Simulation summary

formula & space group & system & theory & remark & result & lab value \\
\hline
EuGe2-type barium disilicide & - & +1.2% [0001] uniaxial strain & PBEsol & without LO-TO splitting & highest phonon wavenumber at q = 0 (without LO–TO splitting) 416 cm-1 & BaSi2 (orthorhombic, Pnma): highest zone-centre phonon 486 cm⁻¹ (film, Raman microscopy) \\
Cu2HgSiSe2Te2 & Fmm2 & - & WC & doubtful: it includes the strain energy of another functional's geometry & ΔE$_f$ -0.17 eV atom⁻¹ & - \\
tetragonal RuPb$_2$ & I4/mcm & - & PBEsol & - & DOS near E$_F$ (about ±0.4 eV) 0.871 states/eV per atom; arithmetic mean of the Voigt and Reuss shear moduli 46.84 GPa; E$_{VRH}$ 122.6 GPa; C$_{11}$ 176.3 GPa; C$_{12}$ 67.26 GPa; C$_{13}$ 79.86 GPa & - \\
rhombohedral HfPt$_2$S$_6$ & R$\bar{3}$ & - & r²SCAN+D3(BJ) & without LO-TO splitting & highest phonon wavenumber at q = 0 (without LO–TO splitting) 344 cm-1 & - \\